Experiment gives TiC (Fm-3m) a volume of 10.13 Å³/atom (diffraction).
Q: What does PBE give for rock-salt TiC in Fm-3m?
A: The mean atomic volume is 10.2 Å3/atom.

Task: estimate the PBEsol result for Tl5Sb4Bi in Cm.
Answer: mean atomic volume 37.5 Å3/atom